Computed values

We ran BEEF-vdW on BiIn5Ag2Ni2 (P3m1) ((0001) in-plane biaxial strain of +1.5%) (remark: doubtful) and found that its density of states within about 0.2 eV of the Fermi level is 0.482 states/eV per atom. When VTiMnTe4 (Cm) is calculated with GGA-PBEsol (remark: not the ground state), the density is 7.101 g/cm³, the mean distance to the nearest neighbour is 2.671 Å, the lattice constant a is 13.90 Å, the lattice constant b is 3.738 Å, the lattice constant c is 6.770 Å and the β of the conventional cell is 118.0 °. We ran HSE on ordered Mg0.5Zn1.5PbTe3 (P3m1) and found that its theoretical smallest direct gap is 1.856 eV and its hole mass (harmonic mean over directions) is 0.456 m_e. We ran r²SCAN+D3(BJ) on H6SeSBr2 (R3m) (remark: doubtful: it relaxed to a cell whose proportions differ from the given one's by over 8%) and found that its mean electron effective mass is 0.54 m_e. When Sn6GeSi5 (P3m1) is calculated with GGA-PBEsol, the theoretical band gap is 0.00 eV. When AgPd4La (F-43m) is calculated with PET-OMat-S (machine-learned potential) (remark: without LO-TO splitting), the highest zone-center phonon frequency is 256 cm-1. When Au2Lu (P6/mmm) (+3.6% [0001] uniaxial strain, lateral dimensions fixed) is calculated with OFR2 (remark: doubtful), the energy relative to the unstrained cell is 7.892 meV/atom. Experimentally, MgO (Fm-3m) has a volume of 9.35 Å³/atom (300 K, diffraction). We ran rigid-ion Morse (force field) on MgO (magnesium oxide) (R3m) and found that its volume is 12.1 Å³/atom. When Ni4Pd3Mn (Immm) (keeping the MnPd3Cu4 lattice) is calculated with GGA-PBEsol, the theoretical band gap is 0.00 eV. When Mn4Hg2SeTe5 (Cm) is calculated with HSE, the largest spin moment on one atom is 4.552 μB. We ran r²SCAN on Zr5BSn3 (P6_3/mcm) (+1% uniaxial deformation along [1-100]) and found that its density of states within about 0.4 eV of the Fermi level is 0.552 states/eV per atom, its energy relative to the unstrained cell is 1.272 meV/atom and its uniaxial stress, positive in tension is 1.988 GPa. We ran MACE-MPA-0 (machine-learned potential) on CuZrPO5 (C2/c) and found that its volume is 13.6 Å³/atom. When AlPd3 (Fm-3m) is calculated with r²SCAN, the lattice constant a is 6.164 Å, the density is 9.819 g/cm³ and the mean distance to the nearest neighbour is 2.669 Å. When SnBa2Te3 (P-3m1) is calculated with r²SCAN0, the theoretical band gap is 2.63 eV. We ran GGA-PBEsol on Al4Ir3Co2 (Pmmm) (++− spin pattern) (remark: doubtful) and found that its energy relative to the parallel start is 36.41 meV per Co atom. We ran MVS on PF3 (P63) (at 4 GPa) and found that its mean electron effective mass is 1.73 m_e.